With MS2, we obtain for AgInBi2 (space group Immm) (+2% biaxial strain in the (001) plane, other dimensions held) a near-Fermi-level density of states (DOS, window half-width ≈ 0.2 eV) of 0.512 states/eV per atom and a Fermi velocity averaged over the Fermi surface of 8.310 10⁵ m/s.
With LDA, we obtain for Pd3Sn (space group P-6m2) (+2.4% (0001) biaxial strain, out-of-plane dimension fixed) (remark: doubtful) a near-Fermi-level density of states (DOS, window half-width ≈ 0.2 eV) of 0.722 states/eV per atom.
Calculations on Cu (space group Fm-3m) with LDA yield a density of 9.702 g/cm³, a mean nearest-neighbour (NN) spacing of 2.487 Å, a unit-cell parameter a of 3.517 Å and a mean bond length between the Cu site and its 12 nearest neighbours of 2.487 Å. Experiment gives Cu (Fm-3m) a density of 8960 kg/m³, or 8.96 g/cm³ (at STP) and a = 3.615 Å (fcc, precise measurement).
With RPBE, we obtain for cuprite (copper(I) oxide) (+0.8% equibiaxial strain in (001)) (remark: without LO-TO splitting) a highest phonon wavenumber at q = 0 (without LO–TO splitting) of 577 cm-1. Measurements on unstrained Cu2O (Pn-3m) find a highest zone-centre phonon of 79 meV (Γ4- (Γ15-) mode).
With MACE-MPA-0 (machine-learned potential), we obtain for Sr2AsVO6 (space group P4/mmm) (remark: without LO-TO splitting) a highest phonon wavenumber at q = 0 (without LO–TO splitting) of 434 cm-1.
With r2SCAN, we obtain for FeCo2Ni (space group P3m1) a near-Fermi-level density of states (DOS, window half-width ≈ 0.2 eV) of 0.620 states/eV per atom, a Fermi velocity averaged over the Fermi surface of 3.915 10⁵ m/s, a spin polarization P close to the Fermi level of -59.08 % and a largest on-site spin moment of 2.810 μB.
With r2SCAN, we obtain for Ba3Ti2ZrO9 (space group Cmmm) (-2.4% biaxial strain in the (001) plane) a calculated minimum direct band gap of 2.615 eV.
With PBE, we obtain for GaNbO4 (gallium niobate) (space group Cmmm) an atomic volume of 11.4 Å³/atom. Measurements on GaNbO4 (C2) find a volume of 12.59 Å³/atom (diffraction).
With AM05, we obtain for HgTe (space group F-43m) a G_H of 14.50 GPa, a Young's modulus (Voigt–Reuss–Hill average) of 38.69 GPa, an elastic constant C11 of 49.80 GPa, an elastic constant C12 of 33.41 GPa, an elastic constant C44 of 21.25 GPa and a Poisson's ratio (Voigt–Reuss–Hill average) of 0.334. Experiment gives it a shear modulus of 14.7 GPa, a Young's modulus of 39.4 GPa (290 K, Hill average from single-crystal stiffnesses), a C11 of 54.1 GPa (300 K), a C12 of 38.1 GPa (zincblende, 290 K), a C44 of 21.1 GPa (single crystal) and a Poisson's ratio of 0.344 (isotropic average of measured elastic constants).
Calculations on PdNi2 (space group Immm) ([001] axis strained uniaxially by -0.75%) with PBE yield an atomic volume of 12.5 Å³/atom.
Calculations on HfTiO4 (space group F-43m) with PBE yield a frequency of the lowest Γ-point optical mode (negative values denote imaginary frequencies) of 43.68 cm-1 and a direction-averaged optical dielectric constant of 2.697.
With LDA, we obtain for Pd2Si (palladium silicide) (space group P63/mmc) (at 20 GPa) a near-Fermi-level density of states (DOS, window half-width ≈ 0.2 eV) of 0.379 states/eV per atom.
Calculations on PtPdGeSi (space group Pmc21) with SCAN yield a near-Fermi-level density of states (DOS, window half-width ≈ 0.2 eV) of 0.236 states/eV per atom.
Calculations on InGa4N5 (space group I-4m2) with HSE06 yield a calculated bandgap of 2.20 eV. Measurements on InGa4N5 (alloy, P63mc) find a band gap of 2.58 eV (film, 51 nm, band-edge photoluminescence peak).
Calculations on Al4AsP3 (space group P-43m) (+1.5% (111) biaxial strain, out-of-plane dimension fixed) with GFN1-xTB (tight binding) yield a frequency of the lowest Γ-point optical mode (negative values denote imaginary frequencies) of 101.9 cm-1.
With RPBE, we obtain for hexagonal tungsten(VI) oxide (space group P6/mmm) a conduction-band effective mass of 0.25 mₑ. In experiments on WO3 (P21/c), the electron mass is 0.9 m_e (298 K, approximate value).